In the lab, MoSe2 (3-layer polytype, R3m) shows an optical gap of 1.4 eV (nanostructure, 2 layers, 4 K, photoluminescence). AK13 predicts that 3R-MoSe2 (ε_[11-20] = -1%, uniaxial) has a calculated band gap of 1.33 eV.

DFT-HSE06 predicts that Nb2VMn3Al6 (Imm2, no. 44) has a calculated band gap of 0.50 eV.